DFT results

compound; space group; case; theory; result; experimental value
orthorhombic SnInAg5Sb; Pmm2; -; PBEsol; "lattice parameter a 4.839 Å; cell parameter along the b axis 6.221 Å; unit cell dimension c 5.200 Å"; -
Cu3AsSe4; I-42m; Zn substituting for Cu (site 1 of 2), 1 in 12; PBEsol; "lattice parameter a 5.563 Å; unit cell dimension c 11.02 Å; mean distance between the dopant and its 4 nearest neighbours 2.441 Å; relative variation of the volume per atom 1.216 %"; -
tetragonal Ga5Pd; I4/mcm; -; PBEsol; "lattice parameter a 6.398 Å; unit cell dimension c 9.947 Å"; a = 6.448, c = 10.003 Å (diffraction)
trigonal Li2RbH3; P-3m1; Mg substituting for Li, Mg doping level: 25%; PBE; "lattice parameter a 3.399 Å; unit cell dimension c 8.478 Å; mean distance between the dopant and its 6 nearest neighbours 2.215 Å; relative variation of the volume per atom 4.247 %"; -
full-Heusler Ni2MnSb; -; Pd substituting for Ni, 1 of 16 replaced; PBEsol; "lattice parameter a 5.996 Å; mean distance between the dopant and its 8 nearest neighbours 2.662 Å; relative variation of the volume per atom 1.381 %"; -
monoclinic BiSb3SeTe5; Cm; -; PBE; "lattice parameter a 21.22 Å; cell parameter along the b axis 4.312 Å; unit cell dimension c 7.479 Å; crystal density 6.310 g cm⁻³; average nearest-neighbor distance 2.996 Å; interaxial angle β in the conventional cell 96.77 deg"; -
orthorhombic PbCs2O3; Cmcm; N substituting for O (3-fold site), N doping level: 8.33%; PBEsol; "lattice parameter a 11.26 Å; cell parameter along the b axis 7.820 Å; unit cell dimension c 6.077 Å; average distance from the impurity site to its closest neighbour 2.131 Å; relative variation of the volume per atom 0.687 %"; -
GeSiO4; Cmmm; -; PBEsol; "lattice parameter a 6.066 Å; cell parameter along the b axis 6.134 Å; unit cell dimension c 2.783 Å; crystal density 5.283 g cm⁻³; average nearest-neighbor distance 1.809 Å; minimum distance between any two atoms 1.798 Å"; -
Rb2SbCl6; Fm-3m; -; PBEsol; "lattice parameter a 10.08 Å; crystal density 3.279 g cm⁻³; average nearest-neighbor distance 2.744 Å; minimum distance between any two atoms 2.509 Å"; a = 10.18 Å (K2PtCl6 type)
orthorhombic CoFeSeTe; Pmm2; -; rev-vdW-DF2; "lattice parameter a 3.715 Å; cell parameter along the b axis 3.723 Å; unit cell dimension c 5.656 Å; crystal density 6.822 g cm⁻³; average nearest-neighbor distance 2.334 Å; mean interlayer spacing ⟨d⟩ 5.656 Å"; -
monoclinic ordered Mg0.75Zn0.25O; C2/m; -; PBEsol; "lattice parameter a 9.906 Å; cell parameter along the b axis 2.992 Å; unit cell dimension c 5.175 Å"; -
trigonal GaCuSe2; P3m1; Sn substituting for Ga, 1 of 9 replaced; PBEsol; "lattice parameter a 3.954 Å; unit cell dimension c 6.480 Å; mean distance between the dopant and its 4 nearest neighbours 2.895 Å; relative variation of the volume per atom 0.895 %"; -
rhombohedral ordered InP0.5Sb0.5; R-3m; -; PBEsol; "lattice parameter a 3.940 Å; unit cell dimension c 21.27 Å"; -
ordered Hf0.4Zr0.6S2; -; Cl substituting for S (site 2 of 5) in a sheet, 1 of 20 replaced; r2SCAN; "lattice parameter a 3.667 Å; cell parameter along the b axis 15.99 Å; out-of-plane distance between the outermost atoms 2.995 Å; mean distance between the dopant and its 3 nearest neighbours 2.714 Å; ΔA_atom/A_atom -0.488 %"; -
rock-salt BaSe; Fm-3m; -; r2SCAN; "lattice parameter a 6.645 Å; crystal density 4.897 g cm⁻³; average nearest-neighbor distance 3.322 Å; minimum distance between any two atoms 3.322 Å"; a = 6.593 Å (NaCl type, 298 K), density 5.02 g/cm³ (cubic, 298 K)
orthorhombic Hf4CN; Cmmm; -; PBE; "lattice parameter a 7.610 Å; cell parameter along the b axis 7.625 Å; unit cell dimension c 3.308 Å; crystal density 12.80 g cm⁻³; average nearest-neighbor distance 2.256 Å; minimum distance between any two atoms 2.255 Å"; -
GaBP2; P3m1; Zn substituting for Ga, 1 in 9; PBEsol; "lattice parameter a 3.464 Å; unit cell dimension c 5.934 Å; mean distance between the dopant and its 4 nearest neighbours 2.252 Å; relative variation of the volume per atom -0.876 %"; -
tetragonal ordered MgSn0.5Si0.5N2; I-4; -; PBE; "lattice parameter a 4.739 Å; unit cell dimension c 8.887 Å"; -
CoNi2Cu; Pmm2; -; PBEsol; "lattice parameter a 2.452 Å; cell parameter along the b axis 3.521 Å; unit cell dimension c 4.920 Å; crystal density 9.380 g cm⁻³; average nearest-neighbor distance 2.427 Å; minimum distance between any two atoms 2.413 Å"; -
orthorhombic WTa; Cmmm; -; PBE; "lattice parameter a 3.240 Å; cell parameter along the b axis 4.616 Å; unit cell dimension c 4.558 Å"; -
orthorhombic GeS; -; P substituting for S, 1 of 16 replaced; rev-vdW-DF2; "lattice parameter a 10.54 Å; cell parameter along the b axis 3.650 Å; unit cell dimension c 4.309 Å; mean distance between the dopant and its 3 nearest neighbours 2.441 Å; relative variation of the volume per atom -1.132 %"; -
orthorhombic W3VTa2; Cmmm; -; PBEsol; "lattice parameter a 3.163 Å; cell parameter along the b axis 4.518 Å; unit cell dimension c 13.28 Å; crystal density 16.88 g cm⁻³; average nearest-neighbor distance 2.680 Å; minimum distance between any two atoms 2.602 Å"; -
CuPt-ordered Ga0.5Al0.5As; -; -; PBE; "lattice parameter a 4.076 Å; unit cell dimension c 19.77 Å; crystal density 4.319 g cm⁻³; average nearest-neighbor distance 2.482 Å; mean interatomic distance between arsenic and its 4 nearest neighbouring atoms 2.488 Å"; -
MgO; -; -; PBEsol; "lattice parameter a 4.210 Å; crystal density 3.588 g cm⁻³; average nearest-neighbor distance 2.105 Å; mean interatomic distance between oxygen and its 6 nearest neighbouring atoms 2.105 Å"; a = 4.213 Å (bulk), density 3.56 g/cm³ (periclase, synthetic)